At the r²SCAN+SOC level, Sc<sub>4</sub>ZrHg (P4/mmm, No. 123) shows a volume of 23.5 Å^3/atom.
According to DFT (PBEsol), YCo<sub>2</sub>Al<sub>2</sub> (I4/mmm, No. 139) has a volume of 15.6 Å^3/atom.
According to vdW-DF-C09, Hf<sub>3</sub>Sn (Pm-3m, No. 221) has a volume of 21.2 Å^3/atom.
At the r²SCAN+rVV10 level, WMoSe3Te (P-3m1) shows a volume of 21.9 Å^3/atom.
According to r²SCAN+rVV10, V<sub>2</sub>Ru (P-3m1, No. 164) has a volume of 13.1 Å^3/atom.
At the r²SCAN+rVV10 level, H<sub>4</sub>MnAs<sub>3</sub>NS<sub>6</sub> (R3, No. 146) shows a volume of 17.6 Å^3/atom. As measured, it has a volume of 17.63 Å³/atom (93 K, diffraction).
At the DFT (r2SCAN) level, Pd<sub>2</sub>NiSn<sub>4</sub> (R-3m, No. 166) (under uniaxial strain of +3% in the [1-100] direction) shows a volume of 20.4 Å^3/atom.
According to hybrid DFT (HSE06), Fe2Ni9Si (P4/mmm) has a volume of 11.1 Å^3/atom.
At the hybrid DFT (HSE06) level, Cu<sub>2</sub>Cr<sub>3</sub>VS<sub>8</sub> (R-3m, No. 166) shows a volume of 17.2 Å^3/atom.
At the MACE-MPA-0 (machine-learned potential) level, Ru<sub>6</sub>In<sub>5</sub>Sn (Cmmm, No. 65) (under biaxial strain of -1% in the (001) plane) shows a volume of 16.8 Å^3/atom.
According to DFT (PBEsol), vanadium disulfide (P4<sub>2</sub>/mnm, No. 136) has a volume of 16.7 Å^3/atom.
At the DFT (r2SCAN) level, Hg<sub>3</sub>ZnS<sub>4</sub> (Amm2, No. 38) shows a volume of 24.4 Å^3/atom.
At the PET-OMat-S+D3(BJ) (machine-learned potential) level, Sc<sub>2</sub>BiSbTe<sub>6</sub> (Cm, No. 8) shows a volume of 30.3 Å^3/atom.
At the hybrid DFT (HSE06) level, Cs2NaScCl6 double perovskite (Fm-3m) (-2% biaxial strain in the (001) plane) shows a volume of 29.0 Å^3/atom.
According to BEEF-vdW, Zr<sub>4</sub>TaC<sub>5</sub> (I4/m, No. 87) has a volume of 12.6 Å^3/atom.
According to DFT (r2SCAN), Eu<sub>2</sub>NiCuAs<sub>2</sub> (P-6m2, No. 187) has a volume of 20.5 Å^3/atom.